Task: estimate the DFT (PBEsol) result for tetragonal MoHfS5 (I4mm, No. 107) (with the lattice vectors of VMoS5).
Answer: computed band-gap energy 0.00 eV

Q: What does r2SCAN+rVV10 give for trigonal Al4In2N5As (P3m1, No. 156)?
A: The computed band-gap energy is 0.00 eV.

Task: estimate the HSE06 hybrid DFT result for tetragonal AlZnScC2 (P-4m2, No. 115) (pressurized to 8 GPa).
Answer: computed band-gap energy 1.38 eV

Task: estimate the DFT (PBE) result for hexagonal GeZrN2 (P-6m2, No. 187).
Answer: computed band-gap energy 0.00 eV

Q: What does r2SCAN meta-GGA give for tetragonal TaSiAs (P4/nmm, No. 129) ((001)-plane biaxial strain: +1%, cell clamped out of plane)?
A: The computed band-gap energy is 0.00 eV.

Task: estimate the vdW-DF result for rhombohedral MgI2 (R-3m, No. 166) (ε_biax = -1.6% in the (0001) plane).
Answer: computed band-gap energy 3.44 eV

Task: estimate the DFT (PBE) result for tetragonal RhCo (P4/mmm, No. 123) (pressurized to 3 GPa).
Answer: computed band-gap energy 0.00 eV

Task: estimate the DFT (PBEsol) result for tetragonal HgTi2N2 (P4mm, No. 99) (pressurized to 5 GPa).
Answer: computed band-gap energy 0.00 eV

Q: What does HSE06 hybrid DFT give for TaReS4 (P-6m2) (at 1 GPa)?
A: The computed band-gap energy is 0.00 eV.

Task: estimate the GW (G0W0 from PBE) result for stishovite (SiO2) (P4_2/mnm, No. 136) (pressurized to 8 GPa).
Answer: computed band-gap energy 8.34 eV
In the lab, SiO2 (P42/mnm) at ambient pressure shows an optical gap of 8.75 eV (single crystal, 290 K, optical absorption threshold).

Task: estimate the PBE+D3(BJ) result for trigonal BiTe (P-3m1, No. 164) (ε_biax = +2.4% in the (0001) plane).
Answer: computed band-gap energy 0.00 eV

Task: estimate the optB88-vdW result for TiSiC2 (P3m1) (+1.5% biaxial strain in the (0001) plane).
Answer: computed band-gap energy 1.23 eV

Q: What does GW (G0W0 from PBE) give for altaite (PbTe) (ε_biax = +0.8% in the (111) plane)?
A: The computed band-gap energy is 0.78 eV.
As measured, unstrained PbTe (Fm-3m) has a band gap of 0.32 eV (direct).

Q: What does DFT (PBE) give for V3Co (Pm-3n) (+1.6% biaxial strain in the (001) plane, other dimensions held)?
A: The computed band-gap energy is 0.00 eV.

Q: What does HSE06@PBE give for orthorhombic SnSrO3 (Imma, No. 74) ((001)-plane biaxial strain: +1.5%, cell clamped out of plane)?
A: The computed band-gap energy is 2.70 eV.
Experiment gives unstrained SnSrO3 (Pnma) a band gap of 3.93 eV.

Task: estimate the revPBE result for trigonal Te (P3121) (remark: doubtful: it relaxed to a cell whose proportions differ from the given one's by over 8%).
Answer: computed band-gap energy 0.44 eV
Experimentally, it has a band gap of 0.33 eV.

Q: What does r2SCAN meta-GGA give for rhombohedral VNbLi2F6 (R3, No. 146) (remark: doubtful)?
A: The computed band-gap energy is 0.46 eV.

Q: What does DFT-LDA give for rhombohedral HgCdSeTe (R3m, No. 160) (+0.5% uniaxial deformation along [0001])?
A: The computed band-gap energy is 0.00 eV.

Task: estimate the HSE06@PBE result for tetragonal NbCs3O8 (I-42m, No. 121).
Answer: computed band-gap energy 5.14 eV

Task: estimate the HSE06@PBE result for NaCl-type CsI (ε_biax = -1.5% in the (001) plane).
Answer: computed band-gap energy 4.98 eV
Experimentally, unstrained CsI (B2 (CsCl-type), Pm-3m) has a band gap of 6.3 eV.

Task: estimate the HSE06 hybrid DFT result for Pb3ZrTi2O9 (Pm) (-1.5% uniaxial strain along [010]).
Answer: computed band-gap energy 3.33 eV

Task: estimate the DFT (PBE) result for tetragonal SnHf2SiO8 (I-4m2, No. 119) (ε_biax = -1% in the (100) plane).
Answer: computed band-gap energy 3.48 eV

Q: What does DFT (PBE) give for trigonal Mo2CrVN4 (P-3m1, No. 164) (remark: doubtful)?
A: The computed band-gap energy is 0.00 eV.

Task: estimate the HSE06@PBE result for γ-P3N5 (Imm2, No. 44) (-1.2% uniaxial deformation along [001]).
Answer: computed band-gap energy 4.17 eV
Experiment gives P3N5 (amorphous) an optical gap of 5.1 eV (film, approximate value).